formula, symmetry, system, functional, result, experimental value
L12 PdCu3, -, "(001) plane strained biaxially by +1.6%, remaining dimensions unchanged", optB86b-vdW, "density of states within about 0.2 eV of the Fermi level 0.382 states/eV per atom; energy relative to the unstrained cell 6.116 meV/atom; mean in-plane stress, positive in tension 4.965 GPa", -
NbRuRhCu, P4mm, -, GGA-PBE, density of states within about 0.2 eV of the Fermi level 0.447 states/eV per atom; mean Fermi velocity 3.971 10⁵ m/s, -
L10 PtZn, -, under an applied pressure of 7.5 GPa, PBEsol+SOC, density of states within about 0.2 eV of the Fermi level 0.211 states/eV per atom; mean Fermi velocity 11.11 10⁵ m/s, -
face-centered cubic Ir, -, +3.6% shear deformation between [001] and [110], GGA-PBEsol, "density of states within about 0.2 eV of the Fermi level 0.901 states/eV per atom; mean Fermi velocity 7.909 10⁵ m/s; Drude plasma energy (mean over directions) 10.77 eV; resistivity times mean free path, ρλ (mean over directions) 3.655 10⁻¹⁶ Ω m²; energy relative to the unstrained cell 16.60 meV/atom; shear stress 10.55 GPa", "Ir (Fm-3m): product of resistivity and mean free path 3.8 10⁻¹⁶ Ω m² (film, 295 K, by Fuchs' model, Fuchs-Sondheimer fit of resistivity against thickness)"
NiAs-type VP, "P6_3/mmc, #194", -, r²SCAN, "density of states within about 0.2 eV of the Fermi level 0.619 states/eV per atom; Drude plasma energy (mean over directions) 3.112 eV; Drude plasma energy (in the basal plane) 2.905 eV; Drude plasma energy (along c) 3.489 eV; resistivity times mean free path, ρλ (mean over directions) 15.39 10⁻¹⁶ Ω m²; resistivity times mean free path, ρλ (in the basal plane) 17.25 10⁻¹⁶ Ω m²", -
LaPb3, "Pm-3m, #221", -, GGA-PBE, density of states within about 0.2 eV of the Fermi level 0.693 states/eV per atom, -
TiNbN2, "P-6m2, #187", -, WC, density of states within about 0.2 eV of the Fermi level 0.616 states/eV per atom; mean Fermi velocity 2.436 10⁵ m/s, -
α-Sn, -, -1.2% (111) biaxial strain, GGA-PBEsol, "density of states within about 0.2 eV of the Fermi level 0.069 states/eV per atom; energy relative to the unstrained cell 2.508 meV/atom; mean in-plane stress, positive in tension -1.014 GPa", -
PdSb, "P6_3/mmc, #194", using the NiSb cell parameters, GGA-PBE, density of states within about 0.2 eV of the Fermi level 0.390 states/eV per atom; mean Fermi velocity 8.036 10⁵ m/s, -
Nb2C, P-3m1, -, revPBE, density of states within about 0.2 eV of the Fermi level 0.446 states/eV per atom, -
Nb2CAs, P63/mmc, on the lattice of Nb2CSn, GGA-PBE, density of states within about 0.2 eV of the Fermi level 0.630 states/eV per atom, -
TaC2, "P6/mmm, #191", using the TaB2 cell parameters, GGA-PBEsol, "density of states within about 0.2 eV of the Fermi level 0.479 states/eV per atom; mean Fermi velocity 7.956 10⁵ m/s; Drude plasma energy (mean over directions) 10.10 eV; Drude plasma energy (in the basal plane) 10.30 eV; Drude plasma energy (along c) 9.695 eV; resistivity times mean free path, ρλ (mean over directions) 4.342 10⁻¹⁶ Ω m²", -
alpha-Ti, P63/mmc, "+1.6% biaxial strain in the (0001) plane, other dimensions held", r²SCAN, "density of states within about 0.2 eV of the Fermi level 0.930 states/eV per atom; mean Fermi velocity 3.122 10⁵ m/s; Drude plasma energy (mean over directions) 3.858 eV; Drude plasma energy (in the basal plane) 3.843 eV; Drude plasma energy (along c) 3.889 eV; resistivity times mean free path, ρλ (mean over directions) 12.19 10⁻¹⁶ Ω m²", unstrained Ti (P63/mmc): plasma energy 2.52 eV (Drude fit by eye to infrared optical constants)
AuCu3-type YIn3, -, -, DFT-LDA, density of states within about 0.2 eV of the Fermi level 0.432 states/eV per atom; mean Fermi velocity 7.267 10⁵ m/s, -
NbWSi4, Cmmm, -, LDA (VWN), density of states within about 0.2 eV of the Fermi level 0.258 states/eV per atom, -
rock-salt ZrN, Fm-3m, -, GGA-PBEsol, density of states within about 0.2 eV of the Fermi level 0.329 states/eV per atom; mean Fermi velocity 10.30 10⁵ m/s; shear modulus (Hill average) 159.6 GPa; Young's modulus (Hill average) 400.0 GPa; elastic constant C11 589.2 GPa; elastic constant C12 110.4 GPa, "shear modulus 160 GPa, Young's modulus 340 GPa (sound velocity), C11 471 GPa (rock salt), C12 88 GPa (rock salt)"